Calculated properties

Task: estimate the r2SCAN meta-GGA result for orthorhombic CdSbSnBr (#59) (under uniaxial strain of +0.75% in the [010] direction).
Answer: theoretical bandgap energy 0.0 eV

Q: What does HSE06@PBE give for cassiterite (SnO2)?
A: The theoretical bandgap energy is 2.7 eV.
When it is measured, the band gap is 3.8 eV (rutile, powder, UV-vis-NIR diffuse reflectance).

Task: estimate the LAK result for orthorhombic CsSnClI2 (#47) (under uniaxial strain of -1% in the [010] direction).
Answer: theoretical bandgap energy 2.1 eV

Task: estimate the DFT (PBEsol) result for hexagonal Ti6BSi2 (#189) (biaxial ε∥ = +1%, (0001) plane).
Answer: theoretical bandgap energy 0.0 eV

Q: What does PBE+D3(BJ) give for SnSb2O6 (R3) (+1.5% uniaxial strain along [11-20], other dimensions held)?
A: The theoretical bandgap energy is 1.3 eV.

Q: What does revPBE+D3(BJ) give for MgSnO2 (P21/m)?
A: The theoretical bandgap energy is 1.6 eV.

Task: estimate the DFT (PBEsol) result for Ba2TiNbO6 (P4/mmm) (at 7.5 GPa).
Answer: theoretical bandgap energy 0.0 eV

Task: estimate the GLLB-SC result for orthorhombic YScInN3 (#44).
Answer: theoretical bandgap energy 2.9 eV

Task: estimate the HSEsol result for cubic PbTiO3 (under 8 GPa).
Answer: theoretical bandgap energy 2.6 eV

Task: estimate the vdW-DF-C09 result for tetragonal MgLaLuO4 (#107).
Answer: theoretical bandgap energy 2.9 eV

Q: What does rev-vdW-DF2 give for GaB4As5 (R3m)?
A: The theoretical bandgap energy is 0.0 eV.

Task: estimate the DFT (PBE) result for monoclinic Nb2O5 (#10) (under uniaxial strain of -3% in the [010] direction).
Answer: theoretical bandgap energy 1.9 eV
In the lab, unstrained Nb2O5 (monoclinic, P2/m) shows a band gap of 3.1 eV (powder, diffuse reflectance spectroscopy).

Task: estimate the LDA (VWN) result for trigonal VSnTe4 (#156) (NM calculation).
Answer: theoretical bandgap energy 0.0 eV

Q: What does B3LYP give for tetragonal Ba2ZrTiO6 (#99) (biaxial ε∥ = -3%, (001) plane)?
A: The theoretical bandgap energy is 4.5 eV.
Experimentally, unstrained Ba2ZrTiO6 (alloy, Pm-3m) has a band gap of 3.3 eV (diffuse reflectance).

Q: What does DFT-LDA give for orthorhombic GaBN2 (#25)?
A: The theoretical bandgap energy is 2.4 eV.

Q: What does HSE06@PBE give for beta-SnF2 (#19)?
A: The theoretical bandgap energy is 4.1 eV.

Q: What does DFT (PBE) give for monoclinic KEuAu2Al2 (#8)?
A: The theoretical bandgap energy is 0.0 eV.

Q: What does r2SCAN meta-GGA give for rhombohedral SnSi3Ge4 (#160) (biaxial ε∥ = -1.5%, (0001) plane)?
A: The theoretical bandgap energy is 0.0 eV.

Q: What does DFT (PBE) give for Li4Au2GaPb (R3m) (-1% biaxial strain in the (10-10) plane)?
A: The theoretical bandgap energy is 0.0 eV.

Q: What does DFT (PBE) give for LuNbO4 (P-4m2) (on the lattice of VNbO4)?
A: The theoretical bandgap energy is 1.3 eV.

Task: estimate the DFT (PBE) result for tetragonal Nd2PdO4 (#139).
Answer: theoretical bandgap energy 0.0 eV

Task: estimate the GLLB-SC result for w-BN (#186) (+2.4% [1-100] uniaxial strain, lateral dimensions fixed).
Answer: theoretical bandgap energy 7.8 eV
Experimentally, unstrained BN (hexagonal, P63/mmc) has a band gap of 5.8 eV (298 K).

Task: estimate the vdW-DF result for rhombohedral PbZnSeTe (#160) (at the lattice parameters of PbSnSeTe).
Answer: theoretical bandgap energy 0.7 eV

Task: estimate the HSE06@PBE result for PbFCl-type SrFBr (sheared by +3.6% between the [001] and [110] axes).
Answer: theoretical bandgap energy 6.4 eV

Task: estimate the rSCAN result for rhombohedral Sc4InN5 (#166) (biaxial ε∥ = -1%, (0001) plane).
Answer: theoretical bandgap energy 0.7 eV

Task: estimate the DFT-LDA result for ScHfCu2 (P4/mmm).
Answer: theoretical bandgap energy 0.0 eV

Task: estimate the DFT (PBE) result for a two-dimensional structure of Cr2I2ClBr3 (under an in-plane biaxial strain of +1%).
Answer: theoretical bandgap energy 1.3 eV

Q: What does PBE0 give for geikielite (MgTiO3) (R-3) (at 3 GPa)?
A: The theoretical bandgap energy is 6.0 eV.
Measurements on MgTiO3 (geikielite, R-3) at ambient pressure find a band gap of 3.7 eV.

Task: estimate the DFT (PBE) result for cubic HfRuSi (#216) (at the lattice parameters of HfCoSi).
Answer: theoretical bandgap energy 0.0 eV

Task: estimate the DFT (PBE) result for a two-dimensional structure of TiMo3Se4Te4 (at the lattice parameters of Hf3TiSe4Te4) (remark: doubtful: the gap is so narrow that the bands may be crossed or inverted).
Answer: theoretical bandgap energy 0.0 eV

Q: What does DFT (PBEsol) give for monoclinic Cd3ZnSe4 (#8) (biaxial ε∥ = +2%, (010) plane)?
A: The theoretical bandgap energy is 0.4 eV.

Q: What does PBE0@PBE give for orthorhombic Pb2LaNbO6 (#25) (under uniaxial strain of -1% in the [001] direction)?
A: The theoretical bandgap energy is 3.6 eV.